Computed values

Ge3Si in R3m by DFT (PBEsol) => volume 22.2 Å³ per atom
hexagonal close-packed zinc, +2% strain applied along the [0001] axis by DFT (PBEsol) => mean transverse strain -0.172 %
Ti3TaCo12 in R-3m by LDA (VWN) => density of states within about 0.4 eV of the Fermi level 1.227 states/eV per atom
lithium manganese silicate (Li2MnSiO4) in Fmm2, (100) biaxial strain, ε = +1% by PBEsol+U => net moment 0.00 μB per atom
rosiaite-type lead metaantimonate, +2.4% (10-10) biaxial strain, out-of-plane dimension fixed by r2SCAN meta-GGA => hole mass (harmonic mean over directions) 0.706 m_e, energy relative to the unstrained cell 11.62 meV/atom, mean in-plane stress, positive in tension 4.997 GPa
NiCuAl2 in P4/mmm by PET-OMat-S (machine-learned potential) => shear modulus (Hill average) 55.81 GPa, Young's modulus (Hill average) 147.4 GPa, elastic constant C11 170.0 GPa, elastic constant C12 123.2 GPa, elastic constant C13 121.0 GPa, elastic constant C33 163.5 GPa
merenskyite (palladium ditelluride) by rev-vdW-DF2 (remark: doubtful) => mean Fermi velocity 6.073 10⁵ m/s, energy relative to the pyrite structure -41.12 meV/atom
Hf2ZrNbSi4 in Pmmm, at p = 12 GPa by rSCAN => density of states within about 0.2 eV of the Fermi level 0.435 states/eV per atom
Mg3Zn3TeS2Se3 in P31m by DFT (PBE) => bulk modulus 51 GPa
WReS4 in P-6m2, at p = 6 GPa by rev-vdW-DF2 => volume 16.2 Å³ per atom
germanium monosulfide (GeS), freestanding sheet, in-plane ε_xx = ε_yy = +2.4% by DFT (PBE) (remark: doubtful: it relaxed to a cell whose proportions differ from the given one's by over 8%) => mean electron mass 0.34 electron masses
RbKCa2F6 in Fm-3m, +3% uniaxial deformation along [001], cell otherwise fixed by r2SCAN meta-GGA => calculated smallest direct gap 7.072 eV
hcp Ir in P63/mmc by PET-OMat-S (machine-learned potential) (remark: without LO-TO splitting) => top optical phonon 194 cm⁻¹
Fe2CoGa in P4/mmm by PET-OMat-S (machine-learned potential) => bulk modulus 144 GPa
MgZn2O3 in P3m1, ordered P3m1 structure with 33% unlike-atom pairs by DFT-LDA => calculated band gap 1.26 eV [observed: MgZn2O3 (alloy, P63mc): band gap = 3.99 eV (film, optical transmission)]
Mg6S4SeTe in P3m1 by DFT (PBEsol) => elastic Debye temperature 279.6 K
iron antimonate (FeSbO4) in F222, (100) biaxial strain, ε = +1.6% by CHGNet 0.3.0 (machine-learned potential) => volume 13.3 Å³ per atom
zinc silicon nitride (ZnSiN2) in P3m1, +1.5% (0001) biaxial strain, out-of-plane dimension fixed by DFT (PBEsol) (remark: without LO-TO splitting) => top optical phonon 976 cm⁻¹
lead iodide (PbI2), freestanding sheet by PBE+D3(BJ) => lowest optical phonon at the zone centre (negative if imaginary) 62.75 cm⁻¹
RuCoNi2Si8 in P2/m by DFT (PBE) => shortest distance from Co to its first shell of neighbours 2.299 Å, longest distance from Co to its first shell of neighbours 2.337 Å
Al5InAs6 in P31m by r2SCAN meta-GGA => lowest optical phonon at the zone centre (negative if imaginary) 66.85 cm⁻¹, mean electronic relative permittivity 8.674, long-wavelength refractive index (mean over directions) 2.945
SrPbCl4 in R-3m by DFT-LDA => lowest optical phonon at the zone centre (negative if imaginary) 50.60 cm⁻¹
Al4TeSe2S in P3m1 by PBE0@PBE => calculated band gap 1.88 eV
LiCdC12 in P6/mmm by GFN1-xTB (tight binding) => lowest optical phonon at the zone centre (negative if imaginary) 18.34 cm⁻¹
GaAlAs2 in Cc by GFN1-xTB (tight binding) => volume 22.8 Å³ per atom
Li2Cu4FeO4 in P42/nmc by r2SCAN meta-GGA => net moment 0.36 μB per atom
PbSiCSn in P3m1 by r2SCAN+rVV10+SOC (remark: doubtful: it includes the strain energy of another functional's geometry) => energy of formation 0.41 eV per atom
anatase (titanium dioxide), +2.4% strain applied along the [001] axis by DFT (PBEsol) => energy relative to the unstrained cell 2.048 meV/atom, uniaxial stress, positive in tension 2.470 GPa
BaCaF2Cl2 in P4mm, -1.6% strain applied along the [001] axis by SevenNet-0 (machine-learned potential) => volume 20.8 Å³ per atom
TaRe2Mo2P5 in Amm2, at p = 2.5 GPa by DFT (PBE) => density of states within about 0.2 eV of the Fermi level 0.509 states/eV per atom
KLaHf2O6 in I-42m, -1.5% strain applied along the [001] axis by MACE-MPA-0+D3(BJ) (machine-learned potential) => lowest optical phonon at the zone centre (negative if imaginary) -108.0 cm⁻¹
CuFe7C2 in P4/mmm by DFT (PBE) => net moment 1.33 μB per atom